Simulation summary

At the HSE06 level, Cd5SSeTe3 (R3m, no. 160) (remark: without LO-TO splitting) shows a highest optical phonon frequency at Γ of 271 cm⁻¹.
At the PBEsol+D3(BJ) level, CdMg3SeTe3 (Amm2) (remark: without LO-TO splitting) shows a highest optical phonon frequency at Γ of 296 cm⁻¹.
According to SevenNet-l3i5 (machine-learned potential), CuAg2SnTe4 (I-42m) (remark: without LO-TO splitting) has a highest optical phonon frequency at Γ of 174 cm⁻¹.
At the PBEsol level, double perovskite Ca2LaTaO6 (remark: without LO-TO splitting) shows a highest optical phonon frequency at Γ of 752 cm⁻¹.
According to r²SCAN, InAl3PSb3 (R3m) (remark: without LO-TO splitting) has a highest optical phonon frequency at Γ of 422 cm⁻¹.
At the r²SCAN level, PbO2 (I41/amd, no. 141) (remark: without LO-TO splitting) shows a highest optical phonon frequency at Γ of 625 cm⁻¹. In experiments on PbO2 (P42/mnm), the highest zone-centre phonon is 653 cm⁻¹ (Raman).
According to PBEsol, ZnB2O4 (Cccm, no. 66) (remark: without LO-TO splitting) has a highest optical phonon frequency at Γ of 1229 cm⁻¹.
According to r²SCAN, SbInF6 (R-3, no. 148) (remark: doubtful; without LO-TO splitting) has a highest optical phonon frequency at Γ of 539 cm⁻¹.
At the MACE-MPA-0 (machine-learned potential) level, TaNbCrRu (P4mm, no. 99) (remark: without LO-TO splitting) shows a highest optical phonon frequency at Γ of 244 cm⁻¹.
At the PBEsol level, HgRhF6 (R-3, no. 148) (remark: without LO-TO splitting) shows a highest optical phonon frequency at Γ of 561 cm⁻¹.
According to PBEsol, Sn2SiGe2 (R3m) (at 6 GPa) (remark: without LO-TO splitting) has a highest optical phonon frequency at Γ of 387 cm⁻¹.
At the r²SCAN level, L21 NbCo2Al (+0.8% biaxial strain parallel to (001)) (remark: without LO-TO splitting) shows a highest optical phonon frequency at Γ of 326 cm⁻¹.
According to PET-OMAD-S+D3(BJ) (machine-learned potential), BaCdOSe (P63mc, no. 186) (remark: without LO-TO splitting) has a highest optical phonon frequency at Γ of 509 cm⁻¹.
At the HSEsol level, Ca2MoO5 (C2, no. 5) (P = 6 GPa) (remark: without LO-TO splitting) shows a highest optical phonon frequency at Γ of 867 cm⁻¹.
According to r²SCAN, TiNbC2 (R3m, no. 160) (remark: without LO-TO splitting) has a highest optical phonon frequency at Γ of 711 cm⁻¹.
According to r²SCAN+rVV10, ZnGeO3 (Pmma, no. 51) (remark: without LO-TO splitting) has a highest optical phonon frequency at Γ of 870 cm⁻¹.
According to r²SCAN, MgLaNi2P2 (P-3m1, no. 164) (-1% biaxial strain parallel to (11-20)) (remark: without LO-TO splitting) has a highest optical phonon frequency at Γ of 328 cm⁻¹.
According to HSE06, CaF2 (Fm-3m, no. 225) (shear strain of +3.38% between the [110] and [001] directions) (remark: without LO-TO splitting) has a highest optical phonon frequency at Γ of 322 cm⁻¹. When unstrained CaF2 (fluorite, Fm-3m) is measured, the highest zone-centre phonon is 320 cm⁻¹ (Raman spectroscopy).
At the WC level, K2ZrH6 (P-62m, no. 189) (remark: without LO-TO splitting) shows a highest optical phonon frequency at Γ of 1382 cm⁻¹.
At the PET-MAD-S 1.6 (machine-learned potential) level, La2PtAl3 (R-3m, no. 166) (P = 0.5 GPa) (remark: without LO-TO splitting) shows a highest optical phonon frequency at Γ of 295 cm⁻¹.
According to HISS, B2 CoHf (Pm-3m, no. 221) (remark: not the ground state; without LO-TO splitting) has a highest optical phonon frequency at Γ of 190 cm⁻¹.
At the PBEsol level, CrCo5 (P4/mmm, no. 123) (remark: without LO-TO splitting) shows a highest optical phonon frequency at Γ of 270 cm⁻¹.
According to PBEsol, Zn2HgAsI3 (Pm, no. 6) (+2.4% biaxial strain in (010), no Poisson relaxation) (remark: without LO-TO splitting) has a highest optical phonon frequency at Γ of 249 cm⁻¹.
At the r²SCAN level, Pb3Mg3Se5Te (P3m1) (remark: without LO-TO splitting) shows a highest optical phonon frequency at Γ of 292 cm⁻¹.
According to BEEF-vdW, AuGeP (R3m) (remark: without LO-TO splitting) has a highest optical phonon frequency at Γ of 429 cm⁻¹.
According to PET-OMat-S (machine-learned potential), InGa2BP4 (R3m, no. 160) (+0.5% biaxial strain parallel to (0001)) (remark: without LO-TO splitting) has a highest optical phonon frequency at Γ of 707 cm⁻¹.
According to r²SCAN, RuNi2Cu (P-6m2) (remark: without LO-TO splitting) has a highest optical phonon frequency at Γ of 282 cm⁻¹.
According to LDA, CaAgSeI (R-3m) (remark: without LO-TO splitting) has a highest optical phonon frequency at Γ of 244 cm⁻¹.
According to HSE06, Tl2GeClBr3 (Immm, no. 71) (remark: without LO-TO splitting) has a highest optical phonon frequency at Γ of 121 cm⁻¹.
According to LDA, AgNCO (Cmcm, no. 63) (+1% biaxial strain parallel to (100)) (remark: doubtful: it relaxed to a cell whose proportions differ from the given one's by over 8%; without LO-TO splitting) has a highest optical phonon frequency at Γ of 2178 cm⁻¹.
At the HSE06 level, HgZn3Se2Te2 (Pm, no. 6) (remark: without LO-TO splitting) shows a highest optical phonon frequency at Γ of 208 cm⁻¹.
At the PBEsol level, Cd3Hg2Se3Te2 (Cm, no. 8) (remark: without LO-TO splitting) shows a highest optical phonon frequency at Γ of 185 cm⁻¹.